Crystal  Space group  Functional  Remark  Result  experiment
La3GaO6  Cmc21  HSE06  -  theoretical minimum direct band gap 5.62 eV; theoretical band gap with SOC 5.47 eV  -
CaF4Sn  P4/mmm  r2SCAN  -  theoretical minimum direct band gap 4.14 eV  -
Sc2Se4Zn spinel  -  r2SCAN  -  theoretical minimum direct band gap 0.52 eV  band gap 1.35 eV (powder, diffuse reflectance)
Mg2N3V  Cmc21  HSE06  -  theoretical minimum direct band gap 3.43 eV  -
SrCa2O3  P-3m1  HSE06  -  theoretical minimum direct band gap 5.31 eV; theoretical band gap with SOC 4.99 eV  -
δ-B3LaO6  -  HSE06  -  theoretical minimum direct band gap 6.93 eV; theoretical band gap with SOC 6.94 eV  -
AlCuSe4Zn2  I-42m  HSE06  -  theoretical minimum direct band gap 2.30 eV; theoretical band gap with SOC 2.23 eV  -
zircon-type O4SiZr  -  HSE06  -  theoretical minimum direct band gap 6.73 eV  -
Al2ErO6Y  Pmc21  HSE06  4f levels left out  theoretical minimum direct band gap 7.58 eV; theoretical band gap with SOC 7.49 eV  -
brannerite-type ZnV2O6  C2/m  HSE06  -  theoretical minimum direct band gap 3.85 eV  smallest direct gap 2.6 eV (powder, diffuse reflectance)
MoN2Zn  P63mc  r2SCAN  -  theoretical minimum direct band gap 1.47 eV  -
Bi2O7Pt2  Fd-3m  r2SCAN  -  theoretical minimum direct band gap 1.17 eV  -
HfRb2S3  Pnma  HSE06  -  theoretical minimum direct band gap 2.98 eV; theoretical band gap with SOC 2.98 eV  -
MgSe2Zn  I-42d  HSE06  -  theoretical minimum direct band gap 3.01 eV; theoretical band gap with SOC 2.88 eV  -
CuAlTe2  I-42d  r2SCAN  -  theoretical minimum direct band gap 1.65 eV  band gap 2.06 eV
Cu2O5S2Sc2Sr3  I4/mmm  r2SCAN  -  theoretical minimum direct band gap 2.26 eV  band gap 3.11 eV (powder, diffuse reflectance)